Q: What does optB88-vdW give for C3Ge5 in Cm, #8 (+2% biaxial strain parallel to (001))?
A: The density of states N(E) averaged over approximately EF ± 0.2 eV is 0.086 states/eV per atom.

Q: What does SG4 give for AlB2 in P6/mmm (+2.4% uniaxial strain along [11-20])?
A: The density of states N(E) averaged over approximately EF ± 0.2 eV is 0.124 states/eV per atom, the strain energy is 8.162 meV per atom and the applied uniaxial stress (σ > 0 for tension) is 12.57 GPa.

Task: estimate the PBEsol result for Al2MoPt3 in P4/mmm, #123 (at the lattice parameters of MoRu3Al2).
Answer: density of states N(E) averaged over approximately EF ± 0.2 eV 0.742 states/eV per atom, near-EF spin polarization 5.51 % and maximum spin magnetic moment on a single atom 0.122 μ_B

Task: estimate the HSE06 result for GaHfIr2 in I4/mmm, #139.
Answer: density of states N(E) averaged over approximately EF ± 0.2 eV 0.172 states/eV per atom and Fermi-surface average of vF 10.85 10⁵ m/s

Task: estimate the HSE06 result for MoRu3 in Pmm2.
Answer: density of states N(E) averaged over approximately EF ± 0.2 eV 0.715 states/eV per atom and Fermi-surface average of vF 5.524 10⁵ m/s

Q: What does LAK give for Ag2AlLa3 in P-3m1, #164?
A: The density of states N(E) averaged over approximately EF ± 0.2 eV is 0.931 states/eV per atom.

Q: What does vdW-DF-cx give for Cu2GeLa2Mg2Si3 in C2, #5?
A: The density of states N(E) averaged over approximately EF ± 0.2 eV is 0.406 states/eV per atom.

Task: estimate the r²SCAN result for AsSb3Sc4 in Cmmm, #65.
Answer: density of states N(E) averaged over approximately EF ± 0.2 eV 0.139 states/eV per atom

Task: estimate the optB88-vdW result for AsCaGeRu2 in I4mm, #107 (+0.5% biaxial strain parallel to (100)).
Answer: density of states N(E) averaged over approximately EF ± 0.2 eV 0.577 states/eV per atom, strain energy 0.494 meV per atom and average in-plane stress (tensile positive) 0.845 GPa

Q: What does optB88-vdW give for TiAl3-type InPd3 (ε_[110] = +1.5%, uniaxial)?
A: The density of states N(E) averaged over approximately EF ± 0.2 eV is 0.399 states/eV per atom, the Fermi-surface average of vF is 6.549 10⁵ m/s, the strain energy is 1.095 meV per atom and the applied uniaxial stress (σ > 0 for tension) is 1.293 GPa.

Q: What does SCAN give for CGe4Si in P3m1, #156?
A: The density of states N(E) averaged over approximately EF ± 0.2 eV is 0.074 states/eV per atom.

Q: What does rVV10 give for Zr2S2SeTe in P3m1 (+1.5% biaxial strain in the (0001) plane)?
A: The density of states N(E) averaged over approximately EF ± 0.2 eV is 0.286 states/eV per atom, the strain energy is 3.690 meV per atom and the average in-plane stress (tensile positive) is 1.486 GPa.

Q: What does LDA give for PSnSr4 in P4/mmm, #123?
A: The density of states N(E) averaged over approximately EF ± 0.2 eV is 0.451 states/eV per atom.

Task: estimate the LDA result for ScSi2 in Cmcm, #63.
Answer: density of states N(E) averaged over approximately EF ± 0.2 eV 0.383 states/eV per atom

Task: estimate the HSE06 result for As2Ir2Sr in I4/mmm, #139 (at the lattice parameters of SrNi2As2) (remark: doubtful: it relaxed to a cell whose proportions differ from the given one's by over 8%).
Answer: density of states N(E) averaged over approximately EF ± 0.2 eV 0.581 states/eV per atom

Q: What does r²SCAN give for BaAuIn3 in I4mm (-2% biaxial strain in the (110) plane)?
A: The density of states N(E) averaged over approximately EF ± 0.2 eV is 0.381 states/eV per atom, the strain energy is 6.225 meV per atom and the average in-plane stress (tensile positive) is -1.837 GPa.

Q: What does HSE06 give for MgPd5 in Cmmm (at 1.5 GPa)?
A: The density of states N(E) averaged over approximately EF ± 0.2 eV is 0.588 states/eV per atom.

Task: estimate the r²SCAN result for SbSc2Te in P-6m2, #187 (at the lattice parameters of Sc2SbSe).
Answer: density of states N(E) averaged over approximately EF ± 0.2 eV 0.444 states/eV per atom, Fermi-surface average of vF 4.781 10⁵ m/s, directionally averaged bare plasma frequency 3.516 eV, in-plane Drude plasma frequency 3.353 eV, Drude plasma energy ħω_p along the c axis 3.822 eV and direction-averaged resistivity scaling figure of merit (ρ0λ) 20.49 10⁻¹⁶ Ω m²

Task: estimate the AM05 result for BaBiO6Pt in P312, #149.
Answer: density of states N(E) averaged over approximately EF ± 0.2 eV 0.869 states/eV per atom

Q: What does TPSS give for Cu2W in I4/mmm, #139?
A: The density of states N(E) averaged over approximately EF ± 0.2 eV is 0.562 states/eV per atom and the Fermi-surface average of vF is 5.371 10⁵ m/s.

Task: estimate the MGGAC result for face-centered cubic Ir (ε_[111] = -2.25%, uniaxial).
Answer: density of states N(E) averaged over approximately EF ± 0.2 eV 0.878 states/eV per atom, Fermi-surface average of vF 8.031 10⁵ m/s, directionally averaged bare plasma frequency 10.67 eV, in-plane Drude plasma frequency 10.65 eV, Drude plasma energy ħω_p along the c axis 10.71 eV and direction-averaged resistivity scaling figure of merit (ρ0λ) 3.789 10⁻¹⁶ Ω m²
When Ir (Fm-3m) is measured, the product of resistivity and mean free path is 3.8 10⁻¹⁶ Ω m² (film, 295 K, by Fuchs' model, Fuchs-Sondheimer fit of resistivity against thickness).

Q: What does PBEsol+D3(BJ)+SOC give for LaSiZn3 in I4mm, #107?
A: The density of states N(E) averaged over approximately EF ± 0.2 eV is 0.287 states/eV per atom.

Q: What does r²SCAN give for Ga2AlP2As in P-3m1 (at 3 GPa)?
A: The density of states N(E) averaged over approximately EF ± 0.2 eV is 0.380 states/eV per atom.

Task: estimate the LDA result for Al2MoW in Pm, #6.
Answer: density of states N(E) averaged over approximately EF ± 0.2 eV 0.513 states/eV per atom